Formula & Space group & Case & Method & Compression modulus [GPa] & measured \\
\hline
half-Heusler titanium cobalt antimonide & No. 216 & - & PBE0 & 165 & - \\
B2 nickel titanium & No. 221 & - & vdW-DF3-opt2 & 172 & bulk modulus = 140 GPa (B2) \\
hexagonal lanthanum(III) oxide & - & - & SCAN & 123 & bulk modulus = 102 GPa (powder, high-pressure X-ray diffraction) \\
Fe$_{3}$Si (triiron silicide) & No. 225 & - & rev-vdW-DF2 & 226 & - \\
CeRu2Si2 & I4/mmm, tetragonal & - & BLYP & 104 & - \\
BaZnF4 & Cmc21 & - & PBEsol, Reuss's bound, as under hydrostatic pressure & 57 & - \\
CsCl-type TlBr & Pm-3m & - & revPBE & 14 & bulk modulus = 22.46 GPa \\
portlandite (hydrated lime) & - & - & vdW-DF2 & 33 & bulk modulus = 32.4 GPa (trigonal portlandite (brucite group), single crystal, Brillouin spectroscopy) \\
CsCl-type CdTm & No. 221 & - & DFT-PBE & 61 & - \\
MgFe2O4 & Imma & - & AM05 & 158 & MgFe2O4 (alloy, Fd-3m): bulk modulus = 176.3 GPa (ultrasonics at 300 MPa) \\
BiMn2O5 & Pbam & - & DFT-PBEsol & 157 & bulk modulus = 138 GPa (synchrotron powder XRD in diamond anvil cell) \\
HfB2O5 & P21/c & on the r2SCAN structure & RPA & 255 & bulk modulus = 223 GPa (single crystal, synchrotron single-crystal X-ray diffraction in a diamond anvil cell) \\